Calculated properties

| compound | space group | case | functional | remark | result | measured |
|---|---|---|---|---|---|---|
| rhombohedral V3N2 | R-3c, No. 167 | - | DFT-r2SCAN | - | mean atomic volume 9.7 Å³ per atom | - |
| tetragonal RhGaO4 (100) | I41md, No. 109 | 9.5 Å thick film | HISS | - | calculated energy band gap 0.00 eV | - |
| beta-NiS (11-20) | - | 18.8 Å thick film | DFT-PBEsol | - | average DOS within approximately ±0.2 eV of the Fermi level 0.451 states/eV per atom | - |
| cubic AuCuSi | F-43m, No. 216 | platinum-for-copper substitution (Pt_Cu), substituted fraction x = 1/8 | DFT-r2SCAN | - | unit-cell edge length a 5.759 Å; average bond length at the dopant site (4 nearest neighbors) 2.471 Å; volumetric strain based on volume per atom 0.678 % | - |
| GaAl4N2As3 | R3m | - | DFT-HSE06 | doubtful: it includes the strain energy of another functional's geometry | ΔHf -0.42 eV per atom | - |
| orthorhombic CoPdNi6 | Cmmm, No. 65 | - | DFT-r2SCAN | - | average DOS within approximately ±0.4 eV of the Fermi level 1.048 states/eV per atom; spin polarization near EF -73.52 %; maximum local spin moment 1.955 μ_B | - |
| Cs2KIrF6 | Fm-3m | (110) surface, 12.8 Å film | DFT-r2SCAN | - | IP 4.09 eV | - |
| hexagonal YPd2Sn | P63/mmc, No. 194 | neutral antisite tin on the palladium sublattice (Sn_Pd), 32-atom simulation cell, with respect to the elemental phases | DFT-PBEsol | doubtful | formation energy 1.12 eV | - |
| orthorhombic CaIrIn4 | Pmma, No. 51 | - | DFT-r2SCAN | - | average DOS within approximately ±0.4 eV of the Fermi level 0.249 states/eV per atom | - |
| orthorhombic V6W5Mo | Immm, No. 71 | - | DFT-PBEsol | - | mean atomic volume 14.1 Å³ per atom | - |
| Li7VN4 | P42/nmc | - | DFT-PBEsol | - | unit-cell edge length a 6.694 Å; cell length c 4.832 Å | a = 6.758, c = 4.882 Å (diffraction) |
| cubic NaAu3ZrTe4 | P-43m, No. 215 | neutral antisite gold on the sodium sublattice (Au_Na), 36-atom simulation cell, with respect to the elemental phases | TPSS | doubtful: it includes the strain energy of another functional's geometry | formation energy 2.14 eV | - |